## zinc-blende CdO
PBEsol results
volume: 16.3 Å³ per atom
experiment: CdO (Fm-3m): volume = 12.95 Å³/atom (diffraction)

## α-PtO₂ (#186), +1% biaxial strain parallel to (0001)
PET-OMat-S+D3(BJ) (machine-learned potential) results
E_strain: 3.055 meV/atom
half-trace of the in-plane stress tensor (compression negative): 4.096 GPa

## LiInS2 (R3m)
PET-OMat-S (machine-learned potential) results
ΔEf: -0.87 eV per atom

## Y₂In₃SbTe₆ (#8)
r²SCAN results
electron effective mass: 0.36 m_0